crystal, symmetry, system, theory, calculated band gap [eV], expt.
BiSbSTe2, #8, [010] axis strained uniaxially by +1%, rVV10, 0.2, -
CaLuS2, #123, -, HSE12s, 0.0, -
BaPbTe2, #166, with the lattice vectors of SrPbTe2, HISS, 2.4, -
mercury(II) fluoride, #62, "uniaxial ε_[100] = +3%, ε_⊥ = 0", DD-r2SCANH, 4.1, -
ordered AlAs0.5Sb0.5, #25, -, HSE06, 1.2, -
alpha-quartz silicon dioxide, -, under biaxial strain of +2% in the (0001) plane, PBEsol, 5.6, "unstrained SiO2 (quartz, P3121): band gap = 9.0 eV (approximate)"
SiTe2F5, C2/m, -, r2SCAN, 0.0, -
rhombohedral boron nitride, -, "uniaxial ε_[11-20] = +3%, ε_⊥ = 0", LDA, 3.8, "unstrained BN (3-layer polytype, R3m): optical gap = 5.95 eV (8 K, micro-photoluminescence)"
Ba2Mn4PbGe3, #38, -, PBEsol+DMFT, 0.0, -
TaCdI4, #12, -, optB88-vdW, 0.0, -
MoPt2-type VNi2, -, -, HSE06, 0.0, -
Ca2La4CoNi3, #8, -, HSE12s, 0.0, -